- MgPdF4 (space group Cmmm), biaxially strained by -1% in the (010) plane: PW91 atomic volume 12.8 Å3/atom
- In3P2As (space group I-4m2): GW (G0W0@PBE) calculated minimum direct band gap 0.788 eV
- hcp Cd: PBEsol atomic volume 21.1 Å3/atom; vs measured: volume 21.59 Å³/atom (diffraction)
- ordered Sc0.75In0.25N (space group Cmmm): MACE-MPA-0+D3(BJ) (machine-learned potential) K0 208 GPa
- Sr2GeVO6 (space group P-3m1): SevenNet-l3i5 (machine-learned potential) lowest optical phonon frequency at Γ (imaginary shown as negative) -101.1 cm-1
- ordered Mo0.75W0.25S2 (space group Imm2): PBE+D3(BJ) enthalpy of formation -0.99 eV atom⁻¹
- LiPtCd2 (space group Fm-3m): PET-OMAD-S (machine-learned potential) (remark: without LO-TO splitting) highest phonon wavenumber at q = 0 (without LO–TO splitting) 314 cm-1
- MoTi3Ge4 (space group R3): PBE calculated band gap 0.00 eV
- Zn3P2 (space group Ia-3), at 15 GPa: r2SCAN cell length a 10.82 Å, crystal density 5.410 g/cm³, average nearest-neighbor distance 2.262 Å, d_min(Zn–first shell) 2.253 Å, maximum distance from Zn to its first-shell neighbors 2.491 Å, volumetric change -13.08 %; vs measured: Zn3P2 (tetragonal, P42/nmc) at ambient pressure: density 4.55 g/cm³ (286 K)
- Li2CdSnS4 (space group Pmn21): PBE hole effective mass (harmonic mean over directions) 0.796 m_e
- Co7Ge2Si2 (space group P3m1), biaxially strained by +2% in the (10-10) plane: PET-OMat-S (machine-learned potential) atomic volume 12.2 Å3/atom
- BiP, sheet: PBEsol (remark: doubtful) workfunction 3.77 eV